DFT results

Calculations on NaLi11CuAu5Sn6 (P3m1) with r²SCAN+rVV10 yield a formation energy of -0.5 eV/atom.
With r2SCAN meta-GGA, we obtain for MgZnO2 (Pna21) a formation energy of -2.3 eV/atom.
Calculations on marcasite-type RuSb2 (Pnnm) with r²SCAN+rVV10 yield a formation energy of -0.3 eV/atom. In experiments on it, the formation enthalpy is -50.39 kJ/mol (powder, high-temperature direct synthesis calorimetry).
Calculations on BC7 (P63/mmc) with r²SCAN+D4 yield a formation energy of 0.2 eV/atom.
Calculations on Li2UN2 (P-3m1) with r²SCAN+D4 yield a formation energy of -1.1 eV/atom.
With r2SCAN meta-GGA, we obtain for CoPt2Sn3Te3 (Pca21) a formation energy of -0.4 eV/atom.
With r²SCAN+D4, we obtain for Li3Cu(C6H4O3N)4·4H2O (P1) a formation energy of -0.5 eV/atom.
Calculations on SnO(SO4) (Pnna) with HSE06 hybrid DFT yield a formation energy of -1.4 eV/atom.
Calculations on Ni(NO3)2 (I41/a) with r²SCAN+U+rVV10 yield a formation energy of -0.5 eV/atom. In experiments on Ni(NO3)2 (phase not stated), the formation enthalpy is -99.2 kcal/mol (298 K).
Calculations on Ti2BiO (Cmmm) with r2SCAN meta-GGA yield a formation energy of -1.4 eV/atom.
Calculations on EuAu2In4 (Pnma) with r2SCAN meta-GGA yield a formation energy of -0.5 eV/atom.
With r2SCAN meta-GGA, we obtain for LiYH4 (P2/c) a formation energy of -0.5 eV/atom.
Calculations on CsSc3O5 (R32) with r2SCAN meta-GGA yield a formation energy of -3.4 eV/atom.
With r2SCAN meta-GGA, we obtain for CrHf2N4 (Fd-3m) a formation energy of -1.2 eV/atom.
With r2SCAN meta-GGA, we obtain for In4SnSe2S6 (Cm) a formation energy of -0.7 eV/atom.
Calculations on ZnTaN2 (P3m1) with r2SCAN meta-GGA yield a formation energy of -0.6 eV/atom.